Calculated properties

With DFT-HSE06, we obtain for Al<sub>4</sub>As<sub>2</sub>GaN<sub>3</sub> [P1, no. 1] a volume of 14 A^3/atom.

With DFT-r2SCAN, we obtain for the Au-Cu compound Au<sub>3</sub>Cu [Pmmm, no. 47] a volume of 16 A^3/atom. Measurements on Au3Cu (Pm-3m) find a volume of 15.76 Å³/atom (diffraction).

With HSE06+D3, we obtain for PtS<sub>2</sub>Se<sub>2</sub>Sn [C2/m, no. 12] a volume of 22 A^3/atom.

Calculations on ordered Ba<sub>0.5</sub>Ca<sub>1.5</sub>LaNbO<sub>6</sub> [Pm, no. 6] with DFT-HSE06 yield a volume of 15 A^3/atom.

Calculations on the V-Mo compound V<sub>4</sub>Mo<sub>3</sub> [R-3m, no. 166] with DFT-r2SCAN yield a volume of 14 A^3/atom.

With SevenNet-l3i5 (machine-learned potential), we obtain for NbPtGe (niobium platinum germanide) [P-6m2, no. 187] a volume of 17 A^3/atom.

Calculations on the Sr-Zn compound Sr<sub>4</sub>Zn [I4/m, no. 87] with DFT-r2SCAN yield a volume of 45 A^3/atom.

Calculations on Sb<sub>3</sub>TeY<sub>4</sub> [Cmmm, no. 65] with DFT-r2SCAN yield a volume of 30 A^3/atom.

Calculations on CoGeSi [P4/nmm, no. 129] with DFT-PBEsol yield a volume of 14 A^3/atom.

Calculations on the Li-Nd-Bi compound Li<sub>3</sub>NdBi<sub>2</sub> [P-3m1, no. 164] with DFT-PBEsol yield a volume of 23 A^3/atom. In experiments on it, the volume is 23.26 Å³/atom (200 K, diffraction).

With DFT-r2SCAN, we obtain for Ir4CuGa3 [Fmmm] a volume of 14 A^3/atom.

With DFT-PBEsol, we obtain for Ta<sub>4</sub>AlSi (tantalum aluminum silicide) [I422, no. 97] a volume of 16 A^3/atom.

With DFT-PBEsol, we obtain for the Hf-Au-Al compound HfAu<sub>2</sub>Al [P6<sub>3</sub>/mmc, no. 194] a volume of 18 A^3/atom.

With DFT-r2SCAN, we obtain for the Y-Cu-Al compound YCu<sub>2</sub>Al<sub>2</sub> [Fmmm, no. 69] a volume of 17 A^3/atom.

Calculations on BeZnTe2 [Pmn21] with PET-MAD-S 1.6 (machine-learned potential) yield a volume of 25 A^3/atom.

Calculations on BaAl<sub>2</sub>Se<sub>4</sub> (barium aluminum selenide) [Cccm, no. 66] with DFT-r2SCAN yield a volume of 29 A^3/atom.